Calculated properties

We ran EAM (force field) on CoAlMoTi$_3$ [Amm2] and found that its volume is 16 Å³ per atom.
When AlPt$_5$Mg$_4$ [P4/mmm] is calculated with PBEsol, the volume is 15 Å³ per atom.
When Zn$_3$MgSTe$_3$ [Amm2] is calculated with r2SCAN, the volume is 27 Å³ per atom.
We ran r²SCAN+D3(BJ) on Cd7HgO8 [Cmmm] and found that its volume is 13 Å³ per atom.
When Ga$_2$Ni$_2$YMg [P-3m1] is calculated with PBEsol, the volume is 16 Å³ per atom.
We ran PBEsol on AlTi$_3$Ag$_3$Co [C222] and found that its volume is 15 Å³ per atom.
We ran PBEsol on La3Li3Bi4 [I-43d] and found that its volume is 26 Å³ per atom.
We ran MACE-MPA-0 (machine-learned potential) on CuAg$_2$Ta [P4/mmm] and found that its volume is 16 Å³ per atom.
When CsZnAs [P4/nmm] is calculated with PET-OMAD-S (machine-learned potential), the volume is 27 Å³ per atom.
We ran r2SCAN on GaNi$_4$Y$_4$ [C2/m] and found that its volume is 19 Å³ per atom.
We ran r2SCAN on Sn$_2$Ir$_2$Ti$_2$LiNa [P-4m2] and found that its volume is 16 Å³ per atom.
We ran PBEsol on MgCu2In [P63/mmc] and found that its volume is 16 Å³ per atom.
When V (vanadium metal) [Fd-3m] is calculated with PET-OMat-S (machine-learned potential), the volume is 14 Å³ per atom. When V (Im-3m) is measured, the volume is 13.83 Å³/atom (298 K, diffraction).
We ran PBEsol on V$_2$Ta$_3$S$_8$ [C2/m] and found that its volume is 17 Å³ per atom.
When CaAuAgIn [F-43m] is calculated with PBEsol, the volume is 21 Å³ per atom.
We ran r²SCAN+D3(BJ) on Ga$_2$TeSe$_4$ [C2/m] and found that its volume is 26 Å³ per atom.
We ran PBEsol on SnS (tin(II) sulfide) [I4/m] and found that its volume is 29 Å³ per atom. In experiments on SnS (Pnma), the volume is 24.31 Å³/atom (diffraction).
We ran MACE-MPA-0 (machine-learned potential) on In$_3$AlGa$_4$Mn$_4$ [Imm2] (remark: not the ground state) and found that its volume is 18 Å³ per atom.
We ran HSE06+D3 on ZrHf$_2$Se$_4$Te$_2$ [Cm] and found that its volume is 28 Å³ per atom.
When NiMo$_4$Ta$_5$ [P4/mmm] is calculated with PBEsol, the volume is 16 Å³ per atom.
We ran r2SCAN on MnCrV$_4$ [P4/mmm] and found that its volume is 12 Å³ per atom.
We ran r2SCAN on CoUSr$_2$O$_6$ [Fm-3m] and found that its volume is 14 Å³ per atom.
We ran PET-OMAD-S (machine-learned potential) on GaAl$_3$Pd$_2$Pt$_2$Zr$_4$ [Imm2] and found that its volume is 17 Å³ per atom.
We ran MACE-MPA-0 (machine-learned potential) on Al$_4$Co$_8$ScZr$_3$ [Pm-3m] and found that its volume is 14 Å³ per atom.